Computed values

[DFT-r2SCAN] rhombohedral Ti2CuAl3 in R-3m, No. 166: atomic volume = 15.1 Å3/atom
[r2SCAN+U] cubic Rb2GaWF6 in Fm-3m, No. 225: atomic volume = 18.4 Å3/atom
[DFT-r2SCAN] Na2CrNpO6 in P21/c: atomic volume = 11.7 Å3/atom
[DFT-r2SCAN] orthorhombic NiUS3 in Pnma, No. 62: atomic volume = 18.6 Å3/atom
[r2SCAN+U] orthorhombic CsVOF3 in Pbam, No. 55: atomic volume = 17.2 Å3/atom; vs experimental value: volume = 17.16 Å³/atom (150 K, diffraction)
[DFT-r2SCAN] Mn3Pd3Au2 in Pmmm: atomic volume = 15.5 Å3/atom
[DFT-r2SCAN] tetragonal Zn2InGa6 in P4/mmm, No. 123: atomic volume = 18.4 Å3/atom
[DFT-r2SCAN] monoclinic Ca2NiAs2 in C2/m, No. 12: atomic volume = 21.5 Å3/atom
[DFT-r2SCAN] Ti6NbCo5 in Immm: atomic volume = 13.9 Å3/atom
[DFT-r2SCAN] tetragonal Cu2AuGa in I-4m2, No. 119: atomic volume = 13.8 Å3/atom
[DFT-r2SCAN] monoclinic Mg3HfTi2N6 in C2/m, No. 12: atomic volume = 10.3 Å3/atom
[r2SCAN+rVV10] orthorhombic Cs2Zn3GeAs4 in C222, No. 21: atomic volume = 25.6 Å3/atom
[DFT-r2SCAN] AgCuIrO4 in Imma: atomic volume = 12.2 Å3/atom
[DFT-r2SCAN] rhombohedral Mg2CoCr3S8 in R-3m, No. 166: atomic volume = 18.3 Å3/atom
[DFT-r2SCAN] orthorhombic Cu2MnGeTe2S2 in Fmm2, No. 42: atomic volume = 23.0 Å3/atom
[DFT-r2SCAN] CaCu5 in P6/mmm: atomic volume = 14.7 Å3/atom